| crystal | symmetry | case | functional | remark | result | experiment |
|---|---|---|---|---|---|---|
| Sn₄As₃ (101̄1) surface | No. 166 | 7.0 Å thick film | PBE+D3(BJ) | - | work function 4.28 eV | - |
| Ti₃S₄ (0001) surface | No. 176 | 5.0 Å thick film | PET-MAD-S 1.6 (machine-learned potential) | - | surface energy 0.98 J/m² | - |
| Pt₂RuPd₃Si₃ | No. 38 | - | MACE-MPA-0 (machine-learned potential) | doubtful: the cell and its end members may not have kept one structure | energy of mixing from PdRuSi and PdPtSi in the P-62m structure -11.23 meV/atom | - |
| Ag2CuAl2 | Immm | (001) surface, 6.8 Å film | PBE | - | surface energy 1.18 J/m² | - |
| alpha-cristobalite-like CO₂ | - | - | PET-MAD-S 1.6 (machine-learned potential) | - | volume 7.5 Å³ per atom | CO2 (Pa-3): volume = 14.82 Å³/atom (150 K, diffraction) |
| ZrHf₂S₄Se₂ | No. 12 | - | PET-OMAD-S+D3(BJ) (machine-learned potential) | - | bulk modulus 45 GPa | - |
| GeSi2 | Cm | - | RPBE | - | theoretical widest gap near the Fermi level 0.498 eV; theoretical gap between filled and empty levels 0.498 eV | - |
| AlGa₂As₃ (010) surface | No. 8 | 18.1 Å thick film | PBEsol | - | electron affinity 4.22 eV | - |